ordered KMg0.5Cd0.5Bi in P-4m2 / DFT-r2SCAN / volume: 33.7 Å³/atom
damiaoite (PtIn2), biaxial ε_∥ = +2.4%, (111) plane / PET-OMAD-S (machine-learned potential) / volume: 22.0 Å³/atom; vs experimental value: unstrained PtIn2 (Fm-3m): volume = 21.37 Å³/atom (diffraction)
GaAl3N2P2 in Pm, +1.5% uniaxial strain along [001] / MACE-MPA-0 (machine-learned potential) / volume: 15.1 Å³/atom
C2H3AgClN in P21/m / PET-OMat-S+D3(BJ) (machine-learned potential) / volume: 13.4 Å³/atom
ZrRhPdAu in Pmmm / DFT-PBEsol / volume: 15.9 Å³/atom
RbBaBi in P63/mmc / LAK / volume: 44.6 Å³/atom
MgZn5S4Se2 in P3m1, +2% biaxial strain in the (0001) plane / optPBE-vdW / volume: 22.6 Å³/atom
Ga3AlPBi3 in Pmm2 / DFT-PBEsol / volume: 28.5 Å³/atom
V3N2 in R-3c / MACE-MPA-0 (machine-learned potential) / volume: 9.7 Å³/atom
FrOsF6 in R-3m, biaxial ε_∥ = +1%, (10-10) plane / r²SCANh / volume: 19.9 Å³/atom
Ga3AlPAs3 in Pmm2, +1% biaxial strain in the (001) plane / SevenNet-0 (machine-learned potential) / volume: 23.1 Å³/atom
Cu2ZnGeTe4 in I-4 / revM06 / volume: 27.6 Å³/atom